1. BiNbCl$_{8}$ (C2/m, monoclinic): PBE+D3(BJ) (remark: doubtful) reciprocal of the direction-averaged inverse hole effective mass 0.546 m_0
2. rubidium graphite (Fddd, orthorhombic): DFT (PBE) (remark: doubtful) density of states within about 0.4 eV of the Fermi energy 0.193 states/eV per atom
3. GaAlSb$_{2}$ (R3m, rhombohedral): DFT (PBE) Debye temperature Θ$_{D}$ from the average sound velocity 263.5 K
4. manganese(II) iodide (C2/m, monoclinic): r²SCAN+rVV10 Hill-averaged shear modulus G$_{H}$ 11.00 GPa, Young's modulus (Voigt–Reuss–Hill average) 27.82 GPa, highest spin moment of any atom 4.539 μ_B, isotropic Poisson ratio (VRH) 0.265; vs measured: MnI2 (hexagonal, P-3m1): ordered moment 4.6 μB (for Mn, neutron diffraction)
5. SrCaTi$_{2}$O$_{6}$ (I$\bar{4}$2m, tetragonal): DFT-LDA (remark: doubtful: it includes the strain energy of another functional's geometry) heat of formation -3.55 eV per atom
6. PbBi$_{2}$RuO$_{6}$ (R32, rhombohedral), at 6 GPa: DFT (PBE) magnetic moment per atom 0.20 μB per atom
7. vacancy-ordered double perovskite cesium tellurium chloride, -0.5% uniaxial strain along [110]: DFT (PBEsol) (remark: without LO-TO splitting) highest Γ-point phonon frequency 278 cm⁻¹; vs measured: unstrained Cs2TeCl6 (Fm-3m): highest zone-centre phonon 289 cm⁻¹ (single crystal, Raman)
8. PbBiO2Cl (Cmcm): DFT (PBEsol) unit-cell parameter a 5.613 Å, b lattice parameter 12.24 Å, lattice constant c 5.568 Å, theoretical density 8.393 g/cm³, mean nearest-neighbour distance 2.473 Å, smallest first-neighbour distance of chlorine 3.249 Å; vs measured: a = 5.627, b = 12.425, c = 5.575 Å (diffraction, on the paper's own axes), density 8.24 g/cm³ (perite, X-ray cell)
9. In$_{2}$SeS (Pmn2$_{1}$, orthorhombic), at 2 GPa: DFT (PBE) mean atomic volume 24.7 Å³/atom
10. Zr$_{3}$TaC$_{4}$ (R$\bar{3}$m, rhombohedral): DFT (PBEsol) (remark: doubtful: it includes the strain energy of another functional's geometry) heat of formation -0.93 eV per atom
11. YSc (P-6m2): PET-MAD-S 1.6 (machine-learned potential) (remark: without LO-TO splitting) highest Γ-point phonon frequency 165 cm⁻¹
12. orthorhombic ZnSiN2 (Pna21): SCAN reciprocal of the direction-averaged inverse hole effective mass 1.176 m_0
13. PdAu (R-3m), -0.5% biaxial strain in the (0001) plane: DFT (PBEsol) lowest ω$_{opt}$(Γ) (< 0 if imaginary) 83.56 cm⁻¹
14. SrPbTi$_{2}$O$_{6}$ (P4/mmm, tetragonal), -3% biaxial strain in the (001) plane: DFT (PBEsol) (remark: doubtful) m$_{e}$* 0.61 m_0
15. Hg$_{2}$SSe (R$\bar{3}$m, rhombohedral): TPSS mean atomic volume 22.7 Å³/atom
16. In$_{2}$GaAlO$_{6}$ (P$\bar{6}$m2, hexagonal), -4.5% biaxial strain in the (0001) plane, other dimensions held: DFT-LDA calculated direct band gap 2.985 eV
17. Fe$_{2}$CoNi$_{3}$B$_{6}$ (Amm2, orthorhombic): DFT (PBEsol) mean atomic volume 7.7 Å³/atom
18. titanium dioxide (P4$_{2}$/nmc, tetragonal), at 2 GPa: PET-MAD-S 1.6 (machine-learned potential) lowest ω$_{opt}$(Γ) (< 0 if imaginary) -60.85 cm⁻¹
19. Y2TaNbO8 (Immm), at 10 GPa: PET-OMat-S (machine-learned potential) mean atomic volume 12.9 Å³/atom
20. zircon-type ScPO4 (I41/amd), +1.5% uniaxial strain along [110], other dimensions held: DFT (PBEsol) energy relative to the unstrained structure 1.127 meV per atom, uniaxial normal stress (compression negative) 2.882 GPa
21. Mg3Ag2Te4 (P-43m): DFT (PBEsol) (remark: without LO-TO splitting) highest Γ-point phonon frequency 256 cm⁻¹
22. GeSiAs2O (Cc), -2.4% biaxial strain in the (100) plane: DFT-LDA reciprocal of the direction-averaged inverse hole effective mass 0.443 m_0
23. Ga3AlSb4 (Pc): HSE06@PBE calculated bandgap energy 1.02 eV
24. half-Heusler yttrium platinum bismuthide, +2% uniaxial strain along [111]: optB88-vdW mean atomic volume 25.9 Å³/atom
25. Ga$_{3}$As$_{2}$Sb (Imm2, orthorhombic): PET-OMAD-S (machine-learned potential) Hill-averaged shear modulus G$_{H}$ 36.09 GPa, Young's modulus (Voigt–Reuss–Hill average) 89.80 GPa, isotropic Poisson ratio (VRH) 0.244, theoretical Vickers hardness (H$_{v}$, empirical model) 5.449 GPa, polycrystalline P-wave velocity 4.431 km s⁻¹, polycrystalline transverse sound velocity 2.578 km s⁻¹
26. Ca$_{2}$AgPb (Amm2, orthorhombic): DFT (PBEsol) theoretical density 5.977 g/cm³, mean nearest-neighbour distance 3.147 Å, unit-cell parameter a 4.952 Å, b lattice parameter 3.731 Å, lattice constant c 11.88 Å, average of the 9 shortest interatomic distances from the Pb site 3.203 Å
27. InGa$_{3}$N$_{3}$Sb (P3m1, trigonal), -1% biaxial strain in the (0001) plane: GFN1-xTB (tight binding) energy relative to the unstrained structure 2.026 meV per atom, mean in-plane stress σ$_{∥}$ (positive = tensile) -2.213 GPa
28. WMoS$_{3}$Se (P3m1, trigonal), -3% uniaxial strain along [0001]: PBE+D3(BJ) mean atomic volume 17.4 Å³/atom
29. Ta$_{4}$Fe$_{2}$C (Fd$\bar{3}$m, cubic): DFT (PBE) highest spin moment of any atom 1.300 μ_B
30. aluminum nitride (P$\bar{6}$m2, hexagonal): PBE+D3(BJ) mean atomic volume 8.8 Å³/atom; vs measured: AlN (P63mc): volume 10.43 Å³/atom (diffraction)
31. cotunnite hafnium oxide (Pnma, orthorhombic), -2.25% biaxial strain in the (100) plane: HSE06@PBE calculated bandgap energy 4.88 eV; vs measured: unstrained HfO2 (P21/c): band gap 5.9 eV
32. Pt2Si3 (P63/mmc), +2.4% biaxial strain in the (0001) plane: DFT (PBE) unit-cell parameter a 4.034 Å, lattice constant c 11.95 Å, theoretical density 9.357 g/cm³, mean nearest-neighbour distance 2.487 Å, smallest first-neighbour distance of platinum 2.434 Å, longest Pt bond length in the first coordination shell 2.726 Å; vs measured: Pt2Si3 (P63/mmc): a = 3.841, c = 11.924 Å (film, X-ray diffraction)